DFT results

We ran TASK on Au₃CoIn₃Ni₃ (space group P3m1, trigonal) and found that its net moment is 0.18 μB/atom.

When FeGeMnRh (space group F-43m, cubic) (-2.4% biaxial strain in the (111) plane, other dimensions held) is calculated with DFT-LDA, the net moment is 1.00 μB/atom.

We ran r2SCAN meta-GGA on CrCo5 (space group P4/mmm) and found that its net moment is 1.47 μB/atom.

We ran r2SCAN meta-GGA on As₂CrMn (space group Pmn2₁, orthorhombic) (-0.5% biaxial strain in the (100) plane) and found that its net moment is 1.03 μB/atom.

We ran rev-vdW-DF2 on IrNO2F6 (space group Cmmm) and found that its net moment is 0.20 μB/atom.

When FeNi₄Pt (space group C2/m, monoclinic) is calculated with OFR2, the net moment is 0.97 μB/atom.

When Sc2Mn2CSi2 (space group C2/m) (spins ferromagnetic) is calculated with r2SCAN meta-GGA, the net moment is 0.41 μB/atom.

We ran mBJ on Fe₂N₃NaSr₂ (space group C2/c, monoclinic) (-4.5% uniaxial strain along [100]) and found that its net moment is 0.00 μB/atom.

When Co₂RhSc₃ (space group I4/mmm, tetragonal) (at 1.5 GPa) is calculated with DFT (PBEsol), the net moment is 0.03 μB/atom.

When Br₂Cl₄CsRbRh (space group I-4m2, tetragonal) is calculated with HSEsol, the net moment is 0.11 μB/atom.

We ran DFT (PBEsol) on FeNb₂S₆ (space group Cc, monoclinic) and found that its net moment is 0.09 μB/atom.

We ran rSCAN on FeMn (space group P6mm, hexagonal) and found that its net moment is 3.23 μB/atom.

When CdCrIO₆ (space group P-31m, trigonal) is calculated with r2SCAN meta-GGA (remark: doubtful), the net moment is 0.11 μB/atom.

When In₃Pu (space group Pm-3m, cubic) is calculated with DFT-LDA, the net moment is 0.00 μB/atom.

We ran DFT (PBEsol) on Mn₂Ni₂PdPt (space group P4/mmm, tetragonal) (at 4 GPa) and found that its net moment is 1.49 μB/atom.

We ran r2SCAN meta-GGA on BaLaMn₂S₅ (space group P4/mmm, tetragonal) and found that its net moment is 1.00 μB/atom.

When MnGaGe (space group P4/nmm) (+1.2% biaxial strain in the (001) plane) is calculated with LDA+SOC, the net moment is 0.52 μB/atom. When unstrained MnGaGe (P4/nmm) is measured, the saturation moment per atom is 0.5533 μB (4.2 K, saturation magnetization).

When Co₂GeMn (space group Fm-3m, cubic) (+1.6% biaxial strain in the (001) plane, other dimensions held) is calculated with HSE06 hybrid DFT, the net moment is 1.44 μB/atom. When unstrained Co2GeMn (Fm-3m) is measured, the saturation moment per atom is 1.232 μB.

We ran DFT (PBEsol) on rutile VO2 (space group P42/mnm) (-2.4% uniaxial strain along [110]) and found that its net moment is 0.33 μB/atom.

When FSeSm (space group R-3m, rhombohedral) is calculated with DFT (PBEsol), the net moment is 1.67 μB/atom.

We ran HSE06 hybrid DFT on L10 NiPt (space group P4/mmm, tetragonal) (+2.4% biaxial strain in the (100) plane, other dimensions held) and found that its net moment is 0.76 μB/atom. As measured, unstrained Ni0.5Pt0.5 (alloy, Fm-3m) has a saturation moment per atom of 0.22 μB (average moment per atom).

We ran PBEsol+SOC on Co3Pd (space group P63/mmc) (spins alternating (0001) planes) and found that its net moment is 0.00 μB/atom.

When InMnAu2 (space group Fm-3m) (on the lattice of MgMnAu2) is calculated with DFT-LDA, the net moment is 0.92 μB/atom.

We ran r2SCAN meta-GGA on CrFeNi₆ (space group P4/mmm, tetragonal) and found that its net moment is 1.13 μB/atom.

When Co5Ir2 (space group C2/m) is calculated with BEEF-vdW, the net moment is 0.99 μB/atom.

When CrCs₂F₂I₄ (space group I4/mmm, tetragonal) is calculated with DFT (PBEsol), the net moment is 0.26 μB/atom.

When Co12PdRu3 (space group P-6m2) is calculated with DFT-LDA, the net moment is 1.01 μB/atom.

We ran TM on As₂V₃ (space group P4/m, tetragonal) and found that its net moment is 0.16 μB/atom.

We ran DFT (PBEsol) on CoTi (space group Pm-3m, cubic) (+2% biaxial strain in the (110) plane) and found that its net moment is 0.35 μB/atom.

We ran MGGAC on O₈SnV₃ (space group P2, monoclinic) (+1.5% biaxial strain in the (100) plane) and found that its net moment is 0.25 μB/atom.

When CoIn₄Ni₂ (space group R-3m, rhombohedral) is calculated with DFT (PBEsol), the net moment is 0.17 μB/atom.

When Gd2Ru4Ge5 (space group Cmcm) is calculated with PBE+U, the net moment is 0.00 μB/atom.